DFT results

PBEsol gives strontium aluminum lead oxide (SrAl2PbO6) [R32] an enthalpy of formation of -2.4 eV per atom. PBEsol gives K3ClI2 [P-3m1] (+1.2% isotropic strain within the (11-20) plane) a strain energy Es of 0.798 meV atom⁻¹ and an average in-plane normal stress (+ tensile, − compressive) of 0.272 GPa. PBE predicts that an isolated sheet of niobium platinum sulfide (NbPtS4) (+2.4% equibiaxial in-plane strain) (remark: doubtful: the average over energy may be far from the value at the Fermi level itself, and can even change the other way) has a DOS within ~0.2 eV of EF of 0.588 states/eV per atom. GFN1-xTB (tight binding) predicts that Al5P4As [I-4m2] has a K0 of 69 GPa. LDA gives WMo2GeSi5 [Cm] a DOS within ~0.2 eV of EF of 0.096 states/eV per atom. optB88-vdW predicts that δ-niobium nitride has a volume per atom of 11 Å³ per atom. Experiment gives it a volume of 10.52 Å³/atom (diffraction). GLLB-SC predicts that ordered Mg0.625Cd0.375Se [P222] has a calculated direct band gap of 3.364 eV. r2SCAN predicts that tungsten hafnium carbide (W2Hf3C5) [I-4m2] (remark: doubtful: the average over energy may be far from the value at the Fermi level itself, and can even change the other way) has a DOS within ~0.2 eV of EF of 0.314 states/eV per atom. GFN1-xTB (tight binding) gives h-boron nitride (-1.5% isotropic strain within the (0001) plane) a strain energy Es of 14.62 meV atom⁻¹ and an average in-plane normal stress (+ tensile, − compressive) of -17.58 GPa. PBE+D3(BJ) gives indium lithium oxide (InLiO) [P4/mmm] (-1.6% isotropic strain within the (110) plane) a DOS within ~0.2 eV of EF of 0.138 states/eV per atom. optB88-vdW gives monoclinic lanthanum niobate (+3% isotropic strain within the (001) plane) (remark: doubtful) a strain energy Es of 4.417 meV atom⁻¹ and an average in-plane normal stress (+ tensile, − compressive) of 1.339 GPa. r2SCAN+rVV10 predicts that Co9Cu intermetallic [Amm2] has a DOS within ~0.2 eV of EF of 0.735 states/eV per atom, a spin polarization near the Fermi level of -65.51 % and a max. atomic spin moment ms of 1.943 μ_B. PBE predicts that Ca2Au2Pb intermetallic [P4/mbm] (+2% [110] uniaxial strain) has a volume per atom of 26 Å³ per atom. Experimentally, unstrained Ca2Au2Pb (P4/mbm) has a volume of 24.72 Å³/atom (293 K, diffraction). MACE-MPA-0 (machine-learned potential) predicts that Mo2Cr2CN3 [P-3m1] has an enthalpy of formation of -0.3 eV per atom. PBEsol gives RuMoN2 [R-3m] a volume per atom of 10 Å³ per atom. PBEsol predicts that tin carbide [Fm-3m] has a DOS within ~0.2 eV of EF of 0.422 states/eV per atom and a mean magnitude of the group velocity on the Fermi surface of 6.656 10⁵ m/s. PBE0@PBE gives WSTe [Pm] a calculated Eg of 1.6 eV. mBJ predicts that rutile titanium dioxide [P42/mnm] has a calculated Eg of 2.7 eV. Experiment gives it a band gap of 3.0 eV (rutile, bulk). GFN1-xTB (tight binding) gives niobium tungsten molybdenum sulfide (Nb2WMoS8) [P3m1] (under biaxial strain of +3% in the (0001) plane, other dimensions fixed) (remark: doubtful: it relaxed to a cell whose proportions differ from the given one's by over 8%) a DOS within ~0.4 eV of EF of 0.490 states/eV per atom, a strain energy Es of 16.79 meV atom⁻¹ and an average in-plane normal stress (+ tensile, − compressive) of 4.878 GPa. PBE+U gives MnGaBO4 [Ccc2] an enthalpy of formation of -2.4 eV per atom. HSE06 gives Pb3CdSSe3 [R3m] (+1% isotropic strain within the (0001) plane) a calculated Eg of 0.9 eV. PBEsol predicts that an isolated sheet of GeBiSbSe4 (-1.2% equibiaxial in-plane strain) has an average distance from each atom to its closest neighbor of 2.770 Å, a separation of the outermost nuclei along the surface normal of 10.50 Å, a min. Bi–1NN distance of 2.842 Å and a longest Bi–neighbour distance in the first coordination sphere of 3.033 Å. optB86b-vdW gives AlB2N3 [Cm] (at 4 GPa) a CBM effective mass of 0.84 m0. r2SCAN predicts that PZT 50/50 [R3m] has a directionally averaged hole effective mass (harmonic mean) of 0.623 m0. MS2 gives Pb4S2SeTe [Pm] (remark: doubtful) a CBM effective mass of 0.94 m0. PBEsol gives ordered Si1.5Ge0.5C [Cc] (+1.2% isotropic strain within the (001) plane) a strain energy Es of 4.269 meV atom⁻¹ and an average in-plane normal stress (+ tensile, − compressive) of 4.588 GPa. PBE predicts that PtNiAl3 intermetallic [P3m1] has an a-axis length of 4.151 Å, a c-axis length of 5.075 Å, a mass density of 7.340 g cm⁻³, an average distance from each atom to its closest neighbor of 2.486 Å, a min. Pt–1NN distance of 2.513 Å and a longest Pt–neighbour distance in the first coordination sphere of 2.866 Å. optB88-vdW predicts that ordered GaP0.5Sb0.5 [P-4m2] (remark: without LO-TO splitting) has an ω_max(Γ) of 311 cm^-1. SevenNet-0 (machine-learned potential) gives ruthenium cobalt platinum silicide (Ru2CoPtSi8) [R-3m] a volume per atom of 15 Å³ per atom. rev-vdW-DF2 gives cadmium chloride [R-3m] (+1.5% [1-100]/[0001] shear strain) a strain energy Es of 0.124 meV atom⁻¹ and a τ_shear of 0.098 GPa. PBE gives tetragonal Nb5Ge3 (-1.5% isotropic strain within the (110) plane) a strain along the (110) plane normal of 1.119 %. PBE gives Co2Ag intermetallic [P-3m1] an enthalpy of formation of 0.3 eV per atom.